DFT results

## Ag3 P1 Se4 [No. 31]
QSGW with the vertex results
band gap by QSGW with the vertex: 1.71 eV
least direct gap by QSGW with the vertex: 1.87 eV

## Ba2 O7 Si2 Zn1 [No. 15]
QSGW with the vertex results
band gap by QSGW with the vertex: 8.09 eV
least direct gap by QSGW with the vertex: 8.20 eV

## half-Heusler TaRhSn
QSGW with the vertex results
band gap by QSGW with the vertex: 1.29 eV
least direct gap by QSGW with the vertex: 1.66 eV

## Ba1 Se3 [No. 113]
QSGW with the vertex results
band gap by QSGW with the vertex: 2.43 eV
least direct gap by QSGW with the vertex: 2.53 eV
experiment: band gap = 1.6 eV (powder, optical absorption edge), smallest direct gap = 1.7 eV (powder, optical absorption edge)

## C₂₀H₁₉O₄NS [No. 1]
QSGW with the vertex results
band gap by QSGW with the vertex: 5.46 eV
least direct gap by QSGW with the vertex: 5.47 eV

## 1T-HfS₂ [No. 164]
QSGW with the vertex results
band gap by QSGW with the vertex: 2.17 eV
least direct gap by QSGW with the vertex: 3.07 eV
experiment: band gap = 1.96 eV (n-type)

## Li2Ta4O11 [R-3c]
QSGW with the vertex results
band gap by QSGW with the vertex: 6.33 eV
least direct gap by QSGW with the vertex: 6.48 eV

## Cd1 In1 Sb1 Te1 [No. 160]
QSGW with the vertex results
band gap by QSGW with the vertex: 0.90 eV
least direct gap by QSGW with the vertex: 0.90 eV

## C6 N6 O3 [No. 176]
QSGW with the vertex results
band gap by QSGW with the vertex: 7.83 eV
least direct gap by QSGW with the vertex: 7.83 eV

## B1 CaS
QSGW with the vertex results
band gap by QSGW with the vertex: 4.50 eV
least direct gap by QSGW with the vertex: 5.45 eV
experiment: band gap = 4.43 eV, smallest direct gap = 5.34 eV (NaCl type, single crystal, 2 K, direct gap at X point)

## B20 RuSi
QSGW with the vertex results
band gap by QSGW with the vertex: 0.36 eV
least direct gap by QSGW with the vertex: 0.48 eV
experiment: band gap = 0.31 eV (activated resistivity)

## Cs2GeSe3 [C2/m]
QSGW with the vertex results
band gap by QSGW with the vertex: 3.79 eV
least direct gap by QSGW with the vertex: 3.92 eV